DFT results

PBE0@PBE predicts that SrHfO3 in P4/mbm (-1.5% biaxial strain in the (110) plane) has a computed band gap of 6.19 eV. Experiment gives unstrained SrHfO3 (cubic perovskite, Pm-3m) a band gap of 6.1 eV.
PET-OMat-S (machine-learned potential) predicts that Na6CTe in R-3m has a volume of 28.3 Å³ per atom.
PBEsol+U gives SrHf3O6 in P4/mmm a volume of 13.4 Å³ per atom.
r2SCAN+D3(BJ) predicts that PtSeS in P3m1 has a volume of 19.8 Å³ per atom.
LDA gives Hf3S4Se2 in P-3m1 (P-3m1 order with 17% unlike pairs) (remark: doubtful: it includes the strain energy of another functional's geometry) an energy relative to the P-3m1 order with 33% unlike pairs of 3.698 meV/atom.
WC gives In2Al4PAs5 in Cm (on the lattice of Ga2Al4PAs5) a computed band gap of 1.34 eV.
PBE+U gives Bi4Ti3O12 in I4/mmm (started as I4/mmm) a computed band gap of 1.46 eV. In experiments on Bi4Ti3O12 (phase not stated), the band gap is 3.1 eV.
PET-OMat-S (machine-learned potential) predicts that Sn3GeO8 in C2/m (+4.5% biaxial strain in the (010) plane) has an energy relative to the unstrained cell of 34.88 meV/atom and a mean in-plane stress, positive in tension of 9.328 GPa.
PBEsol predicts that PbTi2ZrO6 in I-42m has a density of states within about 0.2 eV of the Fermi level of 0.575 states/eV per atom, a spin polarisation near the Fermi level of 29.20 % and a largest spin moment on one atom of 0.404 μB.
PBEsol predicts that geikielite (MgTiO3) (uniaxially strained by -1% along [11-20]) has a mean transverse strain of 0.311 %.
PBE+SOC predicts that a sheet of Re2SSe3 (remark: doubtful) has a work function of 4.44 eV.
PBE+U gives CrMnSb2O6 in R3 a volume of 13.2 Å³ per atom.
r²SCAN gives Ru5Ni2Pt in Pm (at p = 6 GPa) a density of states within about 0.2 eV of the Fermi level of 1.231 states/eV per atom.
r²SCAN predicts that Ni (uniaxially strained by -0.75% along [110]) has a density of states within about 0.2 eV of the Fermi level of 1.273 states/eV per atom, a mean Fermi velocity of 3.457 10⁵ m/s, a spin polarisation near the Fermi level of -77.41 % and a largest spin moment on one atom of 0.715 μB. In the lab, unstrained Ni (Fm-3m) shows an ordered moment of 0.62 μB (for Ni, neutron scattering).
PBE predicts that a 2D sheet of WMoS4 (+1% in-plane biaxial strain) has an electron affinity of 4.25 eV.
CHGNet 0.3.0 (machine-learned potential) gives BiRuFe2O6 in R3 (+3.6% shear strain between [0001] and [1-100]) an energy relative to the unstrained cell of 1.443 meV/atom and a shear stress of 1.003 GPa.
PBE gives YSc6InN8 in C2/m (uniaxially strained by +1.6% along [001]) a longest distance from N to its first shell of neighbours of 2.383 Å and a mean transverse strain of -0.401 %.
PBE predicts that KFeTe2 in C2/c has a computed band gap of 0.15 eV.
PET-OMAD-S (machine-learned potential) gives TiHfSi4 in F222 a shear modulus (Hill average) of 90.99 GPa and a Young's modulus (Hill average) of 222.5 GPa.
PBE predicts that HfZr2Ni3 in Amm2 has a longest distance from Zr to its first shell of neighbours of 2.765 Å.
rigid-ion Morse (force field) predicts that TiO2-II in Pbcn (-1% biaxial strain in the (100) plane) has an energy relative to the unstrained cell of 2.759 meV/atom and a mean in-plane stress, positive in tension of -4.291 GPa.
rSCAN predicts that RuIrSi4 in R-3m (remark: doubtful: it includes the strain energy of another functional's geometry) has an energy of formation of -0.38 eV per atom.
MACE-MPA-0 (machine-learned potential) predicts that InGa2AlSb4 in Cm (uniaxially strained by +1.5% along [100]) has a volume of 31.5 Å³ per atom.
PBE predicts that BiVS4 in P-6m2 (alternating spin-up and spin-down (0001) planes) has a net moment of 0.00 μB per atom.